Simulation summary

formula, space group, case, functional, result, observed
YVO₄, I4₁/amd, "(110) surface plane, thickness t = 7.5 Å", PET-MAD-S 1.6 (machine-learned potential), surface energy σ 0.93 J m⁻², -
3R-MoSSe, R3m, "isolated sheet, N = 5 layers", MACE-MPA-0+D3(BJ) (machine-learned potential), cleavage energy 0.58 J m⁻², -
CoNiAl₂, P4/mmm, "(110) surface plane, thickness t = 9.9 Å", DFT (r2SCAN), surface energy σ 2.02 J m⁻², -
Pt2GeSi, Pmma, "(100) surface, 9.9 Å film", PET-OMAD-S (machine-learned potential), surface energy σ 0.70 J m⁻², -
VNiSi, F-43m, "(110) surface plane, thickness t = 7.7 Å", DFT (PBEsol), mean distance to the closest neighbouring atom 2.300 Å; z_max − z_min of the slab's atomic positions 5.909 Å; shortest interatomic distance 2.255 Å, -
CdHg₂Zn₃Se₃Te₃, P31m, -, revPBE, cell volume per atom 31.4 Å^3/atom, -
GaAl₂PAs₂, I-4m2, "(100) surface plane, thickness t = 8.0 Å", HSE06@PBE, ionization energy 5.71 eV, -
Ag, -, "(11-20)-cut slab, ~7 Å thick, outermost Ag replaced by In", DFT (PBEsol), calculated bandgap energy 0.00 eV, -
Cd5ZnS2Se4, P3m1, "neutral Se-on-S antisite (site 2 of 2), 36-atom cell", DFT (r2SCAN), calculated widest DOS gap near the Fermi level E_F 1.154 eV, -
Al₆P₃Sb₂As, C2, "P(Sb)⁰, 36-site supercell", DFT (PBE), mean outward relaxation of the nearest neighbours around the defect -0.211 Å; largest displacement magnitude among host-lattice atoms 0.223 Å, -
PdSe2, Pa-3, -, MACE-MPA-0 (machine-learned potential), ΔE_f -0.28 eV per atom, -
ilmenite-type LiTaO3, R-3, -, PET-OMat-S (machine-learned potential), cell volume per atom 11.5 Å^3/atom, "LiTaO3 (R3c): volume = 10.57 Å³/atom (293 K, diffraction)"
Mg₂Zn₃CdO₆, Cm, -, SevenNet-l3i5 (machine-learned potential), ΔE_f -1.75 eV per atom, -
γ-Ge3N4, Fd-3m, -, revPBE, calculated bandgap energy 1.72 eV, -
half-Heusler YAuSn, -, "(110) surface plane, thickness t = 7.0 Å", PET-OMAD-S (machine-learned potential), surface energy σ 1.28 J m⁻², -
Ge₂Si, P3m1, "v(Ge)⁰ (site 7 of 8), 48-site supercell", DFT (PBEsol), mean outward relaxation of the nearest neighbours around the defect -0.352 Å; largest displacement magnitude among host-lattice atoms 0.409 Å, -